First-principles data

Q: What does MACE-MPA-0 (machine-learned potential) give for ordered AlP0.2As0.8 (I-4m2, no. 119)?
A: The lowest optical phonon at the zone centre (negative if imaginary) is 76.55 cm⁻¹.

Q: What does PET-OMat-S (machine-learned potential) give for Ga2AlAs3 (Imm2, no. 44) (biaxially strained by +3% in the (001) plane)?
A: The lowest optical phonon at the zone centre (negative if imaginary) is 78.27 cm⁻¹.

Task: estimate the PET-OMat-S (machine-learned potential) result for TaNbRu5Pt (Pmm2).
Answer: lowest optical phonon at the zone centre (negative if imaginary) 105.1 cm⁻¹

Q: What does GGA-PBEsol give for In3P2Sb (I-4m2)?
A: The lowest optical phonon at the zone centre (negative if imaginary) is 40.26 cm⁻¹.

Task: estimate the GGA-PBE result for a nanosheet of ordered SnS0.5Se0.5 (at the lattice parameters of Pb2SSe).
Answer: lowest optical phonon at the zone centre (negative if imaginary) 43.45 cm⁻¹

Q: What does PET-OMAD-S (machine-learned potential) give for C11b WSi2 (+1.2% strain applied along the [110] axis)?
A: The lowest optical phonon at the zone centre (negative if imaginary) is 241.1 cm⁻¹.

Q: What does GGA-PBEsol give for natroxalate (NaCO2) (+1% uniaxial deformation along [010], cell otherwise fixed)?
A: The lowest optical phonon at the zone centre (negative if imaginary) is 56.75 cm⁻¹, the mean electronic relative permittivity is 2.350 and the long-wavelength refractive index (mean over directions) is 1.533.
Experiment gives unstrained NaCO2 (P21/c) a refractive index of 1.524 (at 589 nm, middle principal value).

Task: estimate the PET-MAD-S 1.6 (machine-learned potential) result for Ga2AlP3 (I-4m2, no. 119) (biaxially strained by -2.4% in the (001) plane).
Answer: lowest optical phonon at the zone centre (negative if imaginary) 97.85 cm⁻¹

Task: estimate the MACE-MPA-0 (machine-learned potential) result for Sr2HfPbO6 (P4/mmm, no. 123).
Answer: lowest optical phonon at the zone centre (negative if imaginary) -88.11 cm⁻¹

Q: What does bond-order (force field) give for ordered CdTe0.5Se0.5 (P-4m2, no. 115) (-4.5% biaxial (001) strain at constant perpendicular cell length)?
A: The lowest optical phonon at the zone centre (negative if imaginary) is 26.05 cm⁻¹.

Q: What does MACE-MPA-0 (machine-learned potential) give for YRh2Si2 (I4/mmm, no. 139) (at a pressure of 4 GPa)?
A: The lowest optical phonon at the zone centre (negative if imaginary) is 134.7 cm⁻¹.

Task: estimate the DFT-LDA result for ordered Mg0.5Zn0.5O (P3m1, no. 156) (biaxially strained by +1.5% in the (0001) plane).
Answer: lowest optical phonon at the zone centre (negative if imaginary) 139.8 cm⁻¹ and mean electronic relative permittivity 3.750